DFT results

Q: What does r²SCAN+D3(BJ) give for the (100) surface of ReGe2 (C2/m) (16.0 Å film)?
A: The work function is 4.71 eV.

Task: estimate the WC result for the (100) surface of Pt2Si (I4/mmm) (7.9 Å film).
Answer: work function 5.22 eV
In experiments on Pt2Si (I4/mmm), the work function is 5.6 eV.

Task: estimate the optB88-vdW result for a WGeSi(110) slab (I4mm, #107) (11.6 Å slab).
Answer: work function 4.62 eV

Q: What does DFT (PBEsol) give for a (110)-oriented surface of tantalum carbide (TaC) (F-43m, #216) (5.0 Å slab)?
A: The work function is 4.10 eV.
Experimentally, TaC (Fm-3m) has a work function of 3.8 eV.

Task: estimate the DFT (PBEsol) result for a B20 osmium monosilicide(001) slab (9.6 Å slab).
Answer: work function 4.97 eV

Q: What does DFT (r2SCAN) give for the (110) surface of TiWRu2 (P4/mmm) (10.4 Å film)?
A: The work function is 4.65 eV.

Q: What does DFT (LDA) give for a Ti2CN(11-20) slab (R-3m, #166) (7.5 Å slab)?
A: The work function is 3.95 eV.

Q: What does DFT (r2SCAN) give for the (110) surface of Si3C (Imm2) (9.7 Å film)?
A: The work function is 4.68 eV.

Task: estimate the DFT (PBEsol) result for a NaPb(110) slab (P4/mmm, #123) (4.8 Å slab).
Answer: work function 3.33 eV

Q: What does DFT (LDA) give for a sheet of HfTiSe2Te2 (P2/m) (1 layer)?
A: The work function is 5.21 eV.

Q: What does DFT (PBE) give for a CoFe(010) slab (Cmme, #67) (4.0 Å slab)?
A: The work function is 4.78 eV.

Task: estimate the r²SCAN+D3(BJ)-ATM result for a fcc actinium(110) slab (11.7 Å slab).
Answer: work function 2.71 eV

Q: What does WC give for the (11-20) surface of GaAl7 (R-3m) (5.5 Å film)?
A: The work function is 4.04 eV.

Q: What does DFT (PBE) give for an ultrathin sheet of ZrTaSnSe4S2?
A: The work function is 5.45 eV.

Task: estimate the DFT (PBEsol) result for an ordered PdGe0.5Si0.5(100) slab (Pmn2_1, #31) (6.9 Å slab).
Answer: work function 4.63 eV

Q: What does RPBE give for an ordered PtGe0.5Si0.5(010) slab (P2_1/m, #11) (3.7 Å slab)?
A: The work function is 4.66 eV.

Q: What does RPBE give for a (111)-oriented slab of NiCu2 (around 13 angstroms thick, outermost copper swapped out for vanadium)?
A: The work function is 3.48 eV.

Task: estimate the vdW-DF-cx result for the (110) surface of TiCo2Al (P4/mmm) (4.1 Å film).
Answer: work function 4.30 eV

Q: What does DFT (PBEsol) give for a (10-10)-oriented surface of zirconium monosulfide (ZrS) (P6_3/mmc, #194) (8.7 Å slab)?
A: The work function is 3.72 eV.

Task: estimate the PBE+D3(BJ) result for an ultrathin sheet of GeSSe (P3m1, #156) (layer count 2).
Answer: work function 5.88 eV

Task: estimate the MS2 result for an ultrathin sheet of NbSSe (P6_3mc, #186) (1 ML) (remark: doubtful).
Answer: work function 5.93 eV

Task: estimate the RPBE result for a HfTiNbN3(110) slab (I4mm, #107) (8.7 Å slab).
Answer: work function 2.31 eV

Q: What does DFT (PBEsol) give for a (110)-oriented surface of calcium hexaboride (CaB6) (Pm-3m, #221) (11.7 Å slab)?
A: The work function is 5.13 eV.
Measurements on CaB6 (Pm-3m) find a work function of 2.95 eV (polycrystal, thermionic emission).

Q: What does DFT (r2SCAN) give for a (111)-oriented slab of indium (In) (around 10 angstroms thick, outermost indium swapped out for magnesium)?
A: The work function is 4.10 eV.